Calculated properties

cubic Be3SiB2 (space group Pn-3m) / GGA-PBE / total magnetic moment per atom: 0.00 Bohr magnetons per atom
orthorhombic intermetallic ReOsIr2 (space group Cmcm), spin polarization neglected / GGA-PBE / calculated energy band gap: 0.00 eV
tetragonal Co2Fe4SiP (space group P-4m2) / r2SCAN+rVV10 / formation energy: -0.29 eV atom⁻¹
orthorhombic silver sulphate / HSE / calculated minimum direct energy gap: 3.29 eV
orthorhombic nickel aluminum vanadium oxide Ni2Al3V5O20 (space group Cmcm) / a learned potential, on a structure that the potential relaxed and DFT didn't / volume of the MLFF-optimized structure without DFT optimization: 10.77 A^3/atom / MLIP formation energy (MLIP-relaxed structure, no DFT relaxation): -2.377 eV atom⁻¹ / ΔE_MLIP vs. competing phases (MLIP-relaxed, not DFT-relaxed): 55 meV/atom
orthorhombic intermetallic FePt2Cu (space group Cmmm) / r²SCAN / total magnetic moment per atom: 0.00 Bohr magnetons per atom
rhombohedral AlBiO3 / r2SCAN+rVV10 / crystallographic density D_x: 8.58 g/cm^3 / energy relative to competing phases: 30 meV/atom / cohesive energy: 5.31 eV atom⁻¹; vs experiment: density 8.201 g/cm³ (perovskite, from unit-cell volume)
cubic potassium cobalt ruthenium oxide KCo3Ru4O12 (space group Im-3) / r²SCAN / calculated energy band gap: 0.00 eV
cubic double perovskite OsBa2NaO6 / HSE / total magnetic moment per atom: 0.00 Bohr magnetons per atom; vs experiment: saturation moment per atom 0.02 μB (magnetization)
orthorhombic lithium aluminum silicide LiAlSi (space group Pnma) / LAK / formation energy: -0.15 eV atom⁻¹
rhombohedral KY(CO3)2 (potassium yttrium carbonate) (space group R-3) / r2SCAN+rVV10 / formation energy: -2.34 eV atom⁻¹
SrCaCu2O4 (space group P4/mmm) / HSE / calculated energy band gap: 2.28 eV